Computed values

monoclinic TiGeO4 (P21, No. 4) ((2,2) superlattice) was studied in PBEsol+DMFT, where its theoretical energy gap equals 5.60 eV.
ZrCuSiAs-type LaZnAsO (P4/nmm) was studied in TASK, where its theoretical energy gap equals 1.40 eV. In the lab, it shows a band gap of 1.5 eV (tetragonal ZrCuSiAs-type, quoted from earlier work).
Within optB86b-vdW, trigonal TlSnBi (P3m1, No. 156) is found to have a theoretical energy gap of 0.00 eV.
trigonal CsKBa2Sb2 (P-3m1, No. 164) ((1,1) superlattice) was studied in HSEsol, where its theoretical energy gap equals 0.75 eV.
tetragonal Ba2MgZnN (P4/mmm, No. 123) was studied in HSE12, where its theoretical energy gap equals 0.00 eV.
SrCaF4 (P4/nmm) (2 + 2 superlattice) was studied in r2SCAN+rVV10, where its theoretical energy gap equals 7.60 eV.
Within HSE, Ba2CaMgPb2 (Pmc21) (1 + 1 superlattice) is found to have a theoretical energy gap of 0.36 eV.
Within HSE, TaRh (P4/mmm) is found to have a theoretical energy gap of 0.00 eV. Experimentally, TaRh (phase not stated) has a band gap of 0 eV (a metal, no gap).